Computed values

crystal & symmetry & system & theory & result & observed \\
\hline
gamma-MoC & P-6m2, No. 187 & +1.5% (0001) biaxial strain & SCAN & atomic volume 11 Å³ per atom & - \\
rhombohedral NbKO3 & R3m, No. 160 & under biaxial strain of -4.5% in the (11-20) plane, other dimensions fixed & WC & electron effective mass 0.37 m_e & - \\
GeF4 & I-43m & at 2 GPa & rev-vdW-DF2 & energy at which optical absorption first reaches 10 per micrometre 5.571 eV; reflectivity R(λ = 589 nm) 3.988 %; index of refraction at 589 nm 1.499; k at 589 nm 0.000; index of refraction at 193 nm 1.694; k at 193 nm 0.305 & - \\
AlCu2Co2Ir & Imm2, No. 44 & at a pressure of 3 GPa & PET-OMat-S (machine-learned potential) & atomic volume 12 Å³ per atom & - \\
Ni5AuIn2 & I4/mmm & on the lattice of CoNi5In2 & r²SCAN & elastic stiffness coefficient c13 188.9 GPa; elastic stiffness coefficient c33 264.6 GPa; elastic stiffness coefficient c44 122.1 GPa; maximum site-projected spin moment 0.314 μB; polycrystalline Poisson's ratio ν (Hill average) 0.335; longitudinal wave velocity of the polycrystalline aggregate 5.338 km/s & - \\
BiGaCd2O6 & R3, No. 146 & - & TPSSh & computed band gap 0.9 eV & - \\
Mn2CaO3 & Cmmm, No. 65 & - & r²SCAN & mass per unit volume 4.428 g cm⁻³; average nearest-neighbor distance 2.034 Å; unit-cell edge length a 3.943 Å; lattice parameter b 11.64 Å; unit-cell parameter c 3.233 Å; avg. NN distance at the Mn site (4 neighbors) 1.961 Å & - \\
TlC4O2F2 & P-1 & +1.5% uniaxial strain along [010] & r²SCAN & atomic volume 13 Å³ per atom & unstrained TlC4O2F2 (P-1): volume = 13.59 Å³/atom (293 K, diffraction) \\